First-principles data

With TASK, we obtain for ordered In0.5Al0.25Ga0.25Se (P1) a calculated lowest direct bandgap of 1.685 eV.

Calculations on Ba3SrNb2O9 (P-3m1) (+1% uniaxial strain along [11-20]) with evGW0@r2SCAN yield a calculated lowest direct bandgap of 4.912 eV.

Calculations on ordered Sn0.25Ge0.75S (Pm) with HSE06 yield a calculated lowest direct bandgap of 1.782 eV. As measured, Sn0.25Ge0.75S (Pnma) has a smallest direct gap of 1.43 eV (nanostructure, diffuse reflectance).

Calculations on Na2CdHfSe2Te2 (Fmm2) with AM05 yield a calculated lowest direct bandgap of 1.081 eV.